Computed values

AlGaIn2Se6 (space group Cm) was studied in LDA, where its CBM effective mass equals 0.15 m₀.

Within r2SCAN, ordered Hf0.2Zr0.8O2 (space group R-3m) (under an applied pressure of 10 GPa) is found to have a CBM effective mass of 0.88 m₀.

GaScB2N4 (space group P-42m) (ε_[110] = -0.8%, uniaxial) was studied in PBE, where its theoretical smallest valence-to-conduction band gap at the same k-point equals 2.537 eV.

Within PBEsol, Cu3S2Se (space group P-6m2) (ε_[0001] = +2.4%, uniaxial) (remark: doubtful) is found to have a strain averaged over the two transverse directions of -0.294 %.

Within PBE+D3(BJ), Mo2WS6 (space group Cm) (ε_[010] = +0.75%, uniaxial) is found to have an a of 15.06 Å, a b-axis lattice constant of 3.178 Å, a lattice parameter c of 7.003 Å, a ρ of 6.054 g/cm3, a mean nearest-neighbour distance of 2.399 Å and a shortest bond length from W to its first coordination sphere of 2.397 Å.

Within r2SCAN, Rb2Cr2Ni2O7 (space group P-31m) is found to have a magnetic moment per atom of 0.0 Bohr magnetons per atom.

Within r2SCAN, Al3YN4 (space group P3m1) (cell parameters taken from InAl3N4) is found to have a theoretical band gap of 2.8 eV.

Within PBEsol, FeSi-type rhodium germanide (remark: doubtful) is found to have a DOS within ~0.2 eV of E_F of 0.210 states/eV per atom.

Within PET-OMAD-S (machine-learned potential), ordered Ge0.9Si0.1 (space group I-4m2) is found to have a G_Hill of 41.05 GPa, a Young's modulus E in the Hill approximation of 102.2 GPa, an elastic stiffness constant C11 of 128.0 GPa, an elastic stiffness constant C12 of 25.99 GPa, an elastic stiffness constant C13 of 46.99 GPa and an elastic stiffness constant C33 of 105.6 GPa.

Within GFN1-xTB (tight binding), Ti4CN3 (space group Pm-3m) (at 2.5 GPa) is found to have a lowest q = 0 optical phonon frequency ν_opt (minus sign if imaginary) of 212.9 cm⁻¹.

Within CHGNet 0.3.0 (machine-learned potential), Cr2GeO4F2 (space group Pnma) (remark: not the ground state; without LO-TO splitting) is found to have a highest optical phonon frequency at Γ of 722 cm⁻¹.

Within PBEsol, Al2PtRh (space group C2/m) is found to have a volume of 14 Å^3/atom.

RuZrSr2O6 (space group I4/m) was studied in PBEsol, where its magnetic moment per atom equals 0.2 Bohr magnetons per atom.

Within r²SCAN+D3(BJ), ZnCd2Cl6 (space group P-3m1) ([11-20] axis strained by +4.5%, remaining dimensions unchanged) is found to have an E_strain of 6.566 meV per atom and a uniaxial stress (tension positive) of 2.215 GPa.

Within LDA, Fe3Pd (space group Cmmm) is found to have a magnetic moment per atom of 2.1 Bohr magnetons per atom.

rutile GeO2 (space group P42/mnm) was studied in PBEsol, where its volume equals 9 Å^3/atom. Experiment gives it a volume of 9.23 Å³/atom (diffraction).